Crystal	Space group	System	Method	Remark	ω_max(Γ) [1/cm]	experimental value
LiCoF4	P21/c	-	PBE	not the ground state; without LO-TO splitting	563	-
CaTiO2S	P3m1	-	PBE	without LO-TO splitting	623	-
1T-PtSe2	-	+3% biaxial strain in the (0001) plane, other dimensions held	PBE+D3(BJ)	without LO-TO splitting	207	-
NaKH2O2	Pm	-	PBEsol	without LO-TO splitting	3693	-
θ-TaN	-	-3% biaxial strain in the (0001) plane	MACE-MPA-0 (machine-learned potential)	without LO-TO splitting	507	-
Co3Pd2Ni3	Pm	-	EAM (force field)	without LO-TO splitting	288	-
MnV	Pm-3m	-	PBE	without LO-TO splitting	250	-
InTi2C MAX phase	-	at 12 GPa	r2SCAN	without LO-TO splitting	682	-
Cd5SeTe4	C2/m	-	PET-OMat-S (machine-learned potential)	without LO-TO splitting	121	-
Al2PSb	P-4m2	-	PBEsol	without LO-TO splitting	385	-
CdPbSeTe	R3m	+1.6% uniaxial strain along [0001], other dimensions held	PET-OMat-S (machine-learned potential)	without LO-TO splitting	125	-
PbGe	F-43m	-	LDA	without LO-TO splitting	186	-
HgY	Pm-3m	+2% biaxial strain in the (001) plane, other dimensions held	r2SCAN	without LO-TO splitting	88	-
CsCl-type AuTi	-	-	EAM (force field)	without LO-TO splitting	183	-
PbCdSe2	R-3m	-	PBEsol	without LO-TO splitting	152	-
ordered Si0.5Sn0.5	Pmma	-2.4% biaxial strain in the (100) plane	PBEsol	without LO-TO splitting	407	-
Ga3Nb	I4/mmm	at 15 GPa	PBEsol	without LO-TO splitting	291	-
Al2Ni	P-3m1	-	rev-vdW-DF2	without LO-TO splitting	348	-
ordered Hg0.5Zn0.5Se	P63mc	-	PBE	without LO-TO splitting	212	-
anti-Ruddlesden–Popper Ca4As2O	I4/mmm	+2% uniaxial strain along [001], other dimensions held	MACE-MPA-0 (machine-learned potential)	without LO-TO splitting	396	-
SbIn3O6	R3	-	SevenNet-0 (machine-learned potential)	without LO-TO splitting	547	-
In2GaAlO6	R3	-	PBE	without LO-TO splitting	629	-
Zn3S2Se	P3m1	at 1.5 GPa	SevenNet-0 (machine-learned potential)	without LO-TO splitting	296	-
Ni9PtFe2	Cmmm	-	PET-OMat-S (machine-learned potential)	without LO-TO splitting	271	-
ordered InAs0.5P0.5	P-4m2	+2.4% biaxial strain in the (001) plane	GFN1-xTB (tight binding)	without LO-TO splitting	319	-
CoZrSb	F-43m	on the lattice of ZrCoBi	PET-OMat-S (machine-learned potential)	without LO-TO splitting	203	-
PbVCs2Cl6	Fm-3m	-	PET-OMat-S (machine-learned potential)	without LO-TO splitting	257	-
AlAs	P63/mmc	-	LDA	without LO-TO splitting	439	AlAs (zinc blende, F-43m): highest zone-centre phonon = 363 cm⁻¹ (Raman)
1T-NiTe2	P-3m1	-0.75% biaxial strain in the (10-10) plane	PBE+D3(BJ)	without LO-TO splitting	225	-
zinc-blende HgTe	-	+0.8% uniaxial strain along [001]	Stillinger-Weber (force field)	without LO-TO splitting	171	HgTe (zinc blende, F-43m): highest zone-centre phonon = 116 cm⁻¹ (film, 1.5 K, resonant Raman scattering)
PbGeSi4N8	F-43m	-	GFN1-xTB (tight binding)	without LO-TO splitting	804	-
WTiNa2O6	R3	-	PET-OMAD-S (machine-learned potential)	without LO-TO splitting	919	-